Computed values

[PBE] trigonal Mg2CdZnO4 (11-20) [P3m1], 6.6 Å thick film: calculated band gap = 1.79 eV
[PET-OMat-S (machine-learned potential)] rhombohedral In4P2AsSb [R3m], neutral Sb antisite on the As site, 32-atom supercell, referenced to the pure elements: defect formation energy = 0.44 eV
[rSCAN] 2H-TaS2 [P6_3/mmc], sheet, 5L: density of states within about 0.2 eV of the Fermi level = 0.727 states/eV per atom
[r2SCAN] trigonal Ge5Si3 [P3m1], neutral vacant Ge site (site 1 of 5), supercell size: 32 atoms: mean outward shift of the defect site's first shell of neighbours = -0.618 Å, largest shift of a host atom = 2.112 Å
[PBEsol] cubic SrF2 [Fm-3m]: lattice constant a = 5.764 Å [experiment: a = 5.713 Å (diffraction)]
[AM05] MgNi2In [I4/mmm]: density of states within about 0.4 eV of the Fermi level = 0.586 states/eV per atom
[PBEsol] WMo3N4 [Cm], V substituting for W (site 1 of 2), 1 in 4: substitution energy = -1.61 eV
[PBEsol] tetragonal MgHg4S5 [I-4m2]: shear modulus (Hill average) = 15.90 GPa, Young's modulus (Hill average) = 43.78 GPa, elastic constant C11 = 88.01 GPa, elastic constant C12 = 38.94 GPa, elastic constant C13 = 53.23 GPa, elastic constant C33 = 67.58 GPa
[PBEsol] luzonite-type InGa3P4: shear modulus (Hill average) = 46.01 GPa, Young's modulus (Hill average) = 115.7 GPa, energy of mixing from InP and GaP in the F-43m structure = 21.05 meV/atom, Poisson's ratio (Hill average) = 0.257, Vickers hardness (empirical estimate) = 6.947 GPa, longitudinal speed of sound in a polycrystal = 5.685 km/s
[r2SCAN] Cu2InGaO4 [C2/m], neutral In vacancy, 32-atom cell: mean outward shift of the defect site's first shell of neighbours = 0.168 Å, largest shift of a host atom = 0.229 Å
[PBEsol] Mg3Cd [P63/mmc], (10-11) surface, 3.7 Å film: mean distance to the nearest neighbour = 2.962 Å, distance between the film's outermost nuclei = 3.150 Å, shortest distance between two atoms = 2.957 Å
[PBEsol] rhombohedral RbCd4As3 [R-3m]: lattice constant a = 4.469 Å, lattice constant c = 36.69 Å, density = 5.967 g/cm³, mean distance to the nearest neighbour = 2.771 Å, shortest distance between two atoms = 2.639 Å [experiment: a = 4.475, c = 36.946 Å (200 K, diffraction)]
[PBE+D3(BJ)] rhombohedral Sb2STe2 [R3m]: hole mass (harmonic mean over directions) = 0.181 m_e, shear modulus (Hill average) = 25.32 GPa, Young's modulus (Hill average) = 63.12 GPa, elastic constant C11 = 85.52 GPa, elastic constant C12 = 26.41 GPa
[PBEsol] orthorhombic IrCo2Ag (110) [Pmmm], 4.3 Å thick film: density of states within about 0.2 eV of the Fermi level = 1.130 states/eV per atom, spin polarisation near the Fermi level = -49.81 %, largest spin moment on one atom = 1.941 μB
[PBEsol] Ga2AlAs2Sb [Pmn21]: longitudinal speed of sound in a polycrystal = 4.782 km/s, transverse speed of sound in a polycrystal = 2.761 km/s, elastic Debye temperature = 313.0 K
[PET-OMat-S (machine-learned potential)] chalcopyrite CuInS2 [I-42d], (110) surface, 5.9 Å film: surface energy = 0.40 J/m²
[PBE+D3(BJ)] TiSeTe [R3m], sheet, 2 layers: mean distance to the nearest neighbour = 2.628 Å, height between the outermost atoms = 9.979 Å, mean spacing of the layers = 6.571 Å
[PBE+D3(BJ)] cubic CuTe (110) [Fm-3m], 9.5 Å thick film: surface energy = 0.89 J/m²
[PBE+D3(BJ)] β-InSe, sheet, 2L: mean distance to the nearest neighbour = 2.659 Å, height between the outermost atoms = 13.78 Å, mean spacing of the layers = 8.395 Å
[PBE] HfSn2Te4SSe, sheet: mean distance to the nearest neighbour = 2.751 Å, height between the outermost atoms = 3.630 Å, lattice constant a = 3.850 Å, lattice constant b = 21.51 Å, mean distance from S to its 3 nearest neighbours = 2.639 Å, mean distance from Te to its 3 nearest neighbours = 2.963 Å
[r2SCAN] cubic PdSbTe [P2_13], Pt substituting for Pd, 1/8 substitution (remark: doubtful: it includes the strain energy of another functional's geometry): substitution energy = -0.22 eV
[PBE] trigonal CdHg2S3 [P3m1]: volume = 26.7 Å³ per atom
[PBE+D3(BJ)] ZrSe3 [P21/m]: lattice constant a = 5.348 Å, lattice constant b = 3.720 Å, lattice constant c = 9.339 Å, density = 5.912 g/cm³, mean distance to the nearest neighbour = 2.563 Å, β of the conventional cell = 97.19 ° [experiment: a = 5.415, b = 3.753, c = 9.473 Å (295 K, powder X-ray diffraction, on the paper's own axes)]
[PBEsol] cubic ZrPtGe (110) [F-43m], 4.3 Å thick film: mean distance to the nearest neighbour = 2.547 Å, distance between the film's outermost nuclei = 2.232 Å, shortest distance between two atoms = 2.495 Å
[r2SCAN] tetragonal Na3Cl2Br (110) [I4/mmm], 8.6 Å thick film: surface energy = 0.18 J/m²
[HSE06] HfZrGe2O8 [P2]: calculated band gap = 5.37 eV
[PET-MAD-S 1.6 (machine-learned potential)] orthorhombic IrPtGeSi [Pmn2_1]: energy of formation = -0.58 eV per atom
[PBEsol] monoclinic Ge4SSeTe2 (010) [Cm], 4.0 Å thick film: calculated band gap = 0.55 eV
[WC+SOC] LaSb2As3 [Amm2], under +1.5% of biaxial strain in the (10-10) plane (on the ordered crystal's own axes): density of states within about 0.4 eV of the Fermi level = 0.406 states/eV per atom
[LDA] trigonal ZrTiS2Se2 [P-3m1], neutral vacant Se site, supercell size: 24 atoms (remark: doubtful: the average over energy may be far from the value at the Fermi level itself, and can even change the other way): density of states within about 0.4 eV of the Fermi level = 0.389 states/eV per atom
[PBE] trigonal AgCuCl2 (11-20) [P3m1], 3.9 Å thick film: calculated smallest direct gap = 1.415 eV
[PBE] MgCuAl2 [Cmcm], (001) surface, 14.2 Å film: surface energy = 1.38 J/m²